Simulation summary

Pt3Sb2 in #72, (110) surface, 11.1 Å thick layer; rev-vdW-DF2 (remark: doubtful: it includes the strain energy of another functional's geometry); surface energy 1.51 J/m2
Zr4NO in #109, (110) surface, 10.7 Å thick layer; DFT-PBEsol; surface energy 2.54 J/m2
W3Se2 in I4/mmm; HISS; density of states within about 0.4 eV of the Fermi level 0.491 states/eV per atom
In4Al4P7As in #6; hybrid DFT (HSE06); calculated widest gap near the Fermi level 1.906 eV; calculated gap between filled and empty levels 1.906 eV
Ba6PtNi in #163, Co substitutional on Pt, substitution level 1/4; DFT (LDA); density of states within about 0.4 eV of the Fermi level 0.754 states/eV per atom
Mn5Co2 in #15; WC; density of states within about 0.4 eV of the Fermi level 1.163 states/eV per atom
MoWNi8 in #10; PBEsol+DMFT; largest lasting moment of a d shell in the paramagnet 0.342 μB; largest instantaneous moment of a d shell 1.738 μB; mass enhancement of the quasiparticles 2.083
Al6P2As3Sb in #156, Sn substitutional on As (site 3 of 3), substitution level 1/9; PBEsol+D3(BJ); calculated widest gap near the Fermi level 0.514 eV; calculated gap between filled and empty levels 0.000 eV
PtPd9Ag2 in P4/mmm, Cd substituting for Ag, 1 in 4; HSE12; density of states within about 0.4 eV of the Fermi level 0.733 states/eV per atom
Mg2Rh3Si in #65, (010) surface, 12.7 Å thick layer; HLE17; work function 4.87 eV
La4Ni5PtMn2Si8 in #121; N12; density of states within about 0.4 eV of the Fermi level 0.615 states/eV per atom; spin polarisation near the Fermi level -3.74 %; largest spin moment on one atom 2.478 μB
AlSeAt in #12, neutral Al antisite on the Se site, supercell size: 36 atoms; DD-PBE0 (remark: doubtful); calculated widest gap near the Fermi level 1.486 eV; calculated gap between filled and empty levels 1.486 eV
In2GaTe2Se in #107, neutral Se antisite on the Ga site, 30-atom supercell, elemental reference states; DFT-PBEsol; formation energy 0.58 eV
SnB2O3F2 in #157, Li substitutional on Sn, substitution level 1/8; DFT-PBEsol; calculated widest gap near the Fermi level 4.531 eV; calculated gap between filled and empty levels 0.000 eV [expt.: undoped SnB2O3F2 (P31m): band gap = 5.1 eV (powder, UV-vis reflectance)]
KNa2VO4 in #121, (100) surface, 8.6 Å thick layer; DFT-PBEsol; ionization potential 6.16 eV
hexagonal perovskite Ba5Ta4O15, Cu substitutional on Ta (3-fold site), substitution level 1/4; PBEsol+DMFT; largest lasting moment of a d shell in the paramagnet 0.000 μB; largest instantaneous moment of a d shell 0.908 μB
TiMo3S2Se6 in #8, N substitutional on S (next to 3 Mo), substitution level 1/4; PET-OMAD-S (machine-learned potential) (remark: doubtful: it includes the strain energy of another functional's geometry); substitution energy 1.61 eV
Bi2AsTe in #166, (10-10) surface, 6.5 Å thick layer; PET-OMat-S (machine-learned potential); surface energy 0.33 J/m2
Bi2Sb4Se4Te5 in #8, 2D form, 1 monolayer; rVV10; cleavage energy 0.42 J/m2
HfSeHBr, 2D form; WC; calculated widest gap near the Fermi level 2.021 eV; calculated gap between filled and empty levels 2.021 eV
WRhPt3Ni in Cmcm, (110) surface, 8.1 Å film; hybrid DFT (HSE06); density of states within about 0.2 eV of the Fermi level 0.419 states/eV per atom; spin polarisation near the Fermi level -0.54 %; largest spin moment on one atom 1.376 μB
MgTaNi2 in #123, Nb substitutional on Ta, substitution level 1/8; DFT (LDA) (remark: doubtful: it includes the strain energy of another functional's geometry); substitution energy 0.21 eV
Sr5SnSe6 in #12, (010) surface, 19.6 Å thick layer; SevenNet-0 (machine-learned potential); surface energy 0.54 J/m2
Co4P4TeSe3 in Pc; DFT (r2SCAN); formation energy -0.42 eV/atom